Calculated properties

Ce2ScB6C3 in P6/mmm; DFT (r2SCAN); bulk modulus B 176 GPa
VMnOs2 in Fm-3m; DFT (r2SCAN); net magnetic moment μ 0.97 Bohr magnetons per atom
kamiokite (Fe2Mo3O8); r²SCAN+U; maximum on-site magnetic moment 3.45 μ_B; μ_0M_s 0.00 T; energy of the lowest non-ferromagnetic order relative to the ferromagnetic state -8 meV per magnetic atom; vs measured: ordered moment = 4.6 μB (for Fe, 4.2 K, neutron powder diffraction)
FrCsSe2 in Imm2; DFT (r2SCAN); mean sound velocity (Debye average) 0.89 km s⁻¹; highest acoustic velocity v_max over all propagation directions 2.22 km s⁻¹; lowest elastic wave velocity along any direction 0.59 km s⁻¹; characteristic acoustic impedance of the polycrystalline material 8.0 MRayl; minimum lattice thermal conductivity at room temperature (Cahill model) 0.14 W/(m K)
NaBaAl2Si2 in P-3m1, no. 164; DFT (r2SCAN); bulk modulus B 42 GPa
Ta2NiB2H in P4/mbm, no. 127; DFT (r2SCAN); net magnetic moment μ 0.00 Bohr magnetons per atom
KCrTi2O6 in C2/m, no. 12; r²SCAN+U; volume 12.7 Å3/atom
Na2PtO2F2 in Pbam, no. 55; DFT (r2SCAN); formation enthalpy -1.80 eV/atom